First-principles data

crystal, symmetry, method, ⟨ω_p⟩ [eV], lab value
fcc cobalt, -, "r2SCAN, from the Fermi surface", 7.99, Co (P63/mmc): plasma energy 3.97 eV (Drude fit by eye to infrared optical constants)
ScRh7, Fm-3m, "r2SCAN, from the Fermi surface", 6.86, -
Ba2Ag5Al5, "Cmmm, orthorhombic", "r2SCAN, from the Fermi surface", 4.25, -
CrHfTe4, "P2/m, monoclinic", "r2SCAN+rVV10, from the Fermi surface", 3.13, -
SrIr2Al5, "Immm, orthorhombic", "r2SCAN, from the Fermi surface", 4.66, -
LaCu, "Pnma, orthorhombic", "r2SCAN, from the Fermi surface", 2.47, -
HfZnAl, "Cmmm, orthorhombic", "r2SCAN, from the Fermi surface", 4.11, -
GdCo2Si2, "I4/mmm, tetragonal", "r2SCAN, from the Fermi surface", 3.15, -